Na3AsSe3 (P213): theory against experiment

### Lattice constant a
| source | value | notes |
|---|---|---|
| DFT (PBE) | 8.997 Å | calculated |
| DFT (PBEsol) | 8.807 Å | calculated |
| measured | 8.925 Å | single crystal, single-crystal X-ray diffraction |